DFT results

PET-OMat-S (machine-learned potential) predicts that tetragonal WCo2Ni (P4/mmm, #123) has a volume of 12 Å³/atom.
HSE06 hybrid DFT predicts that cubic BaSrAgBi (F-43m, #216) ((111) plane strained biaxially by +3%) has a lattice constant a of 8.379 Å, a density of 6.127 g/cm³, a mean distance to the nearest neighbour of 3.495 Å, a shortest distance from Ag to its first shell of neighbours of 3.468 Å, a longest distance from Ag to its first shell of neighbours of 3.680 Å and a strain normal to the (111) plane of -1.821 %.
PET-OMat-S (machine-learned potential) predicts that orthorhombic Al2B4N3P3 (C222, #21) has a formation energy of -0.4 eV/atom.
r2SCAN meta-GGA gives orthorhombic Hf2ZrGa3Al6 (Fmmm, #69) ((001) plane strained biaxially by +1.6%) a lattice constant a of 5.592 Å, a lattice constant b of 9.196 Å, a lattice constant c of 16.48 Å, a density of 6.423 g/cm³, a mean distance to the nearest neighbour of 2.742 Å and a shortest distance from Al to its first shell of neighbours of 2.741 Å.
r2SCAN meta-GGA gives monoclinic Ca2O2Cl3 (C2/m, #12) (-3% axial strain along [100] at fixed cross-section) a lowest optical phonon at the zone centre (negative if imaginary) of 99.06 cm⁻¹.
HSE06 hybrid DFT gives tetragonal KCuF2 (I-42d, #122) a density of 3.565 g/cm³, a mean distance to the nearest neighbour of 2.226 Å, a lattice constant a of 6.138 Å, a lattice constant c of 6.956 Å and a mean distance from the F site to its 2 nearest neighbours of 2.094 Å.
r2SCAN+D3(BJ)-ATM predicts that monoclinic Bi3ScS3Te3 (Pm, #6) has a hole mass (harmonic mean over directions) of 0.307 m_e.
MACE-MPA-0 (machine-learned potential) predicts that trigonal AgAlSe2 (silver aluminum selenide) (P3m1, #156) (uniaxial strain ε = +0.5% along [1-100]) has an energy relative to the unstrained cell of 0.075 meV/atom and a uniaxial stress, positive in tension of 0.227 GPa.
HSE06 hybrid DFT predicts that orthorhombic CsInBr3 (Imm2, #44) has a theoretical band gap of 3.6 eV.
PET-OMat-S (machine-learned potential) predicts that CdZnHg2STe3 (Amm2) has a lowest optical phonon at the zone centre (negative if imaginary) of 19.51 cm⁻¹.
r2SCAN meta-GGA predicts that HfZrTaNbGe2 (C2/c) has a volume of 18 Å³/atom.
DFT (PBEsol) gives monoclinic PtAg2Cu3 (P2/m, #10) a density of states within about 0.2 eV of the Fermi level of 0.319 states/eV per atom, a shear modulus (Hill average) of 51.85 GPa, a Young's modulus (Hill average) of 140.8 GPa, a Poisson's ratio (Hill average) of 0.358, a longitudinal speed of sound in a polycrystal of 4.396 km/s and a transverse speed of sound in a polycrystal of 2.068 km/s.
TM gives MgCdGe2Bi2As2 (C2) (remark: doubtful: it includes the strain energy of another functional's geometry) an energy of mixing from MgCdGe2As4 and MgCdGe2Bi4 in the I-4 structure of 25.09 meV/atom.
HSE06 hybrid DFT gives scheelite-type zirconium silicate ((001) plane strained biaxially by +1.6%) (remark: without LO-TO splitting) a highest zone-center phonon of 866 cm-1. In the lab, unstrained ZrSiO4 (I41/a) shows a highest zone-centre phonon of 887 cm⁻¹ (298 K, Raman).
RPA@r2SCAN predicts that hexagonal ScZrN (P-6m2, #187) has a formation energy of -1.3 eV/atom.
DFT (PBEsol) gives Ga2Al3BN2As4 (Cm) a formation energy of -0.2 eV/atom.